Simulation summary

Within PET-MAD-S 1.6 (machine-learned potential), CSi3 (R3m) is found to have an enthalpy of formation of 0.23 eV per atom.
Within r²SCAN, a sheet of ordered Hf0.5Ti0.5S3 (biaxially strained in plane by +2%) is found to have a theoretical lowest direct bandgap of 0.958 eV.
Within PET-OMAD-S (machine-learned potential), PtAuSn8 (C222) (+1.2% isotropic strain within the (010) plane) is found to have a volume of 24.4 Å3/atom.
Within PET-MAD-S 1.6 (machine-learned potential), Y2ScInN4 (Pmmm) (+4.5% shear strain between [100] and [010]) is found to have an E(ε) − E(0) of 10.75 meV/atom and a τ of 5.713 GPa.
CdPb3SeTe3 (P4/mmm) was studied in PW91, where its theoretical band gap equals 0.00 eV.
HfTiS4 (P-3m1) (+2.4% uniaxial strain along [0001]) was studied in PET-MAD-S 1.6+D3(BJ) (machine-learned potential) (remark: without LO-TO splitting), where its highest optical phonon frequency at Γ equals 374 cm^-1.
Within PBE+D3(BJ), TiCl4 (P2/c) (in the unit cell of ZrCl4) is found to have a total (electronic + ionic) dielectric constant of 6.7.
Within LDA, TiAl (R-3m) is found to have a volume of 15.9 Å3/atom.
Within PBE, La2ScAl3O9 (Cmmm) (at 4 GPa) is found to have a lattice parameter a of 5.301 Å, a b lattice parameter of 15.83 Å, a unit-cell edge length c of 3.744 Å, a theoretical density of 5.787 g/cm^3, a mean nearest-neighbor separation of 2.007 Å and a shortest Sc–X distance (X in the first shell) of 2.517 Å.
Within PBE, a sheet of ordered Sn0.5Ge0.5In2Te4 is found to have a vacuum work function of 5.04 eV.
In4GaAlP6 (P3m1) was studied in PBEsol, where its volume equals 23.6 Å3/atom.
Within HSE06@PBE, zinc-blende AlSb (-1.5% isotropic strain within the (110) plane) is found to have a theoretical lowest direct bandgap of 2.041 eV. Experiment gives unstrained AlSb (F-43m) a smallest direct gap of 2.22 eV.
marcasite-type FeSe2 (under uniaxial strain of +3% in the [001] direction) was studied in PBE (remark: doubtful), where its distance from iron to the furthest atom in its first coordination sphere equals 2.409 Å and its average lateral strain equals -0.637 %.
vacancy-ordered double perovskite Rb2SnCl6 (Fm-3m) was studied in BLYP, where its K_0 equals 10 GPa.
Within r²SCAN, SrMnO3 (P6_3/mmc) is found to have a net magnetization of 0.60 μB/atom.
TiTaB2 (R-3m) was studied in PBEsol, where its volume equals 11.6 Å3/atom.
Within PBEsol, Mn4FeNiB4 (C2/m) (in the unit cell of W4FeNiB4) is found to have a density of states N(E) averaged over approximately E_F ± 0.2 eV of 0.639 states/eV per atom, a degree of spin polarisation around E_F of -8.59 % and a maximum site-projected spin moment of 2.369 μB.
Within SevenNet-l3i5 (machine-learned potential), ordered CdS0.5Se0.5 (R3m) (ordered R3m structure with 25% unlike-atom pairs) is found to have a volume of 28.0 Å3/atom.
Within PBE, LiGaTe2 (R3m) (in the unit cell of LiInTe2) is found to have a theoretical band gap of 0.00 eV. Measurements on unstrained LiGaTe2 (chalcopyrite, I-42d) find a band gap of 2.41 eV (single crystal, 298 K).
Within optB88-vdW, GePb4C5 (R3m) is found to have an enthalpy of formation of 1.31 eV per atom.
HfSn2GeO8 (Cmm2) was studied in LDA, where its hole conductivity effective mass (directional harmonic mean) equals 1.538 m₀.
Within LDA, PbS (P63/mmc) (started as wurtzite) (remark: doubtful: it includes the strain energy of another functional's geometry) is found to have a ΔE relative to the B1 phase of 144.4 meV/atom.
CuInAl4S8 (R3m) (-1.5% biaxial strain in (11-20), no Poisson relaxation) was studied in PBE, where its mean nearest-neighbor separation equals 2.319 Å, its shortest Al–X distance (X in the first shell) equals 2.290 Å and its distance from aluminum to the furthest atom in its first coordination sphere equals 2.541 Å.
Within EAM (force field), NiAg (R-3m) is found to have a volume of 14.6 Å3/atom.
Within PBE, paraelectric hexagonal YMnO3 (P6_3/mmc) (+2% biaxial strain in (10-10), no Poisson relaxation) (remark: doubtful: the cells may differ in a second way, such as a distortion that only some of them made, so their differences needn't come from the stated change) is found to have a mean nearest-neighbor separation of 2.005 Å and a distance from manganese to the furthest atom in its first coordination sphere of 2.398 Å.
A sheet of TlI (biaxially strained in plane by +1%) was studied in HSE06@PBE, where its theoretical lowest direct bandgap equals 3.388 eV.
antifluorite Mg2Ge (Fm-3m) was studied in MS2, where its K_0 equals 55 GPa. Measurements on it find a bulk modulus of 54.6 GPa (single crystal, from measured single-crystal elastic constants).
Within PBE, RhCd2 (P4/mmm) (+1.6% biaxial strain in (001), no Poisson relaxation) is found to have a density of states N(E) averaged over approximately E_F ± 0.2 eV of 0.376 states/eV per atom and an avg. Fermi velocity v_F of 7.146 10⁵ m/s.
Within PBEsol, K2PtC2 (P-3m1) is found to have a volume of 23.4 Å3/atom.
VWO5 (I4mm) (6 GPa) was studied in PBEsol, where its density of states N(E) averaged over approximately E_F ± 0.2 eV equals 0.303 states/eV per atom.
Within r²SCAN, HgBi3 (I4/mmm) is found to have an avg. Fermi velocity v_F of 10.78 10⁵ m/s.
Within MACE-MPA-0+D3(BJ) (machine-learned potential), ordered LiTa0.5Nb0.5O3 (R-3) is found to have a G_H of 96.51 GPa, an isotropic Young's modulus in the Voigt–Reuss–Hill (VRH) scheme of 237.5 GPa, an elastic stiffness c11 of 275.2 GPa, an elastic stiffness c12 of 61.58 GPa, an elastic stiffness c13 of 98.94 GPa and an elastic stiffness c33 of 253.2 GPa.